Calculated properties

- Cu2ZnSiS4 [Pc], -1.2% biaxial strain in the (100) plane: DD-r²SCANH calculated band gap 3.31 eV [experiment: unstrained Cu2ZnSiS4 (phase not stated): optical gap 3.25 eV (300 K, unpolarized light, optical absorption)]
- Zr2Si2TeSe [P4mm], +2% biaxial strain in the (110) plane: hybrid DFT (HSE06) calculated band gap 0.00 eV
- InGa5P3Sb3 [P3m1], -1% biaxial strain in the (11-20) plane: GAM calculated band gap 0.00 eV
- CsLaTe$_2$ [R3m], +2.4% [11$\bar{2}$0] uniaxial strain: DSH calculated band gap 2.83 eV
- SrPdIn [C2/m]: DFT (r2SCAN) calculated band gap 0.00 eV
- Mg$_5$Pd [P$\bar{6}$2m]: optB88-vdW calculated band gap 0.00 eV
- dimolybdenum boride [P$\bar{3}$1m]: MS-PBEl calculated band gap 0.00 eV [experiment: Mo2B (I4/mcm): band gap 0 eV (a metal, no gap)]
- CuAl$_3$As$_2$Te$_2$ [P$\bar{4}$m2], lattice fixed to that of CuGa$_3$As$_2$Te$_2$: hybrid DFT (HSE06) calculated band gap 1.60 eV
- Mg$_2$ScPt$_3$ [P4/mmm]: HSE12 calculated band gap 0.00 eV
- NaAg2BiBr6 [R3]: TM calculated band gap 2.40 eV
- BaP3 [C2/m]: hybrid DFT (HSE06) calculated band gap 1.21 eV
- gold(I) sulfide [Pn$\bar{3}$m], +0.8% [111] uniaxial strain: TASK calculated band gap 3.10 eV
- ordered In$_{0.25}$Ga$_{0.75}$As [Amm2]: B1WC calculated band gap 0.89 eV [experiment: In0.25Ga0.75As (alloy, F-43m): band gap 1.18 eV (film, strained on GaAs, optical measurement)]
- Al$_6$As$_5$Sb [C222], external pressure of 3 GPa: TASK calculated band gap 2.09 eV
- B1 lithium bromide: HSE06@PBE calculated band gap 6.29 eV [experiment: band gap 7.6 eV (rock salt, mostly low-temperature values)]
- TaNb$_2$W$_3$ [P4/mmm]: hybrid DFT (HSE06) calculated band gap 0.00 eV
- Lu$_3$N$_2$ [R$\bar{3}$m]: HISS calculated band gap 0.00 eV
- KAuBr2 [P63/mmc, No. 194], in the KAuCl2 lattice: MS0 calculated band gap 3.82 eV
- Ca$_2$Al$_2$S$_2$Se$_3$ [P$\bar{3}$m1]: HSE06+D3 calculated band gap 2.12 eV
- ordered Hg$_{0.25}$Zn$_{0.75}$Se [P3m1], lattice fixed to that of HgZn$_3$S$_4$: DD-RSH-CAM calculated band gap 2.07 eV
- LiTlInNbTe$_4$ [I222]: hybrid DFT (HSE06) calculated band gap 1.47 eV
- Nb3Rh [Pm-3n], +1% uniaxial strain along [110]: hybrid DFT (HSE06) calculated band gap 0.00 eV [experiment: unstrained Nb3Rh (Pm-3n): band gap 0 eV (a metal, no gap)]
- Be$_2$SnGeP$_4$ [I$\bar{4}$]: TASK calculated band gap 1.38 eV
- Bi$_4$Te$_3$O$_4$ [Amm2], lattice fixed to that of Bi$_4$Se$_3$O$_4$: DFT (r2SCAN) calculated band gap 0.00 eV